* C14 Mn2Hf (No. 194): BLYP E_form -0.23 eV atom⁻¹ [expt.: formation enthalpy = -60.9 kJ/mol (powder, high-temperature direct synthesis calorimetry)]
* B27 TiSi: r2SCAN+rVV10 E_form -0.82 eV atom⁻¹ [expt.: formation enthalpy = -39.2 kcal/mol (orthorhombic)]
* Hg3AsS4Cl (No. 186): r2SCAN0 E_form -0.37 eV atom⁻¹
* Os2La (No. 194): PET-MAD (a learned potential that was trained on r2SCAN), at its own relaxed structure and not DFT's E_form -0.04 eV atom⁻¹
* Mg2EuSb2 (No. 164): BLYP E_form -0.83 eV atom⁻¹
* L12-ordered IrMn3: PBEsol E_form -0.12 eV atom⁻¹
* EuLi2GeS4 (No. 121): PBE+D3 E_form -1.32 eV atom⁻¹
* OsCa3LiO6 (No. 167): vdW-DF-cx E_form -2.42 eV atom⁻¹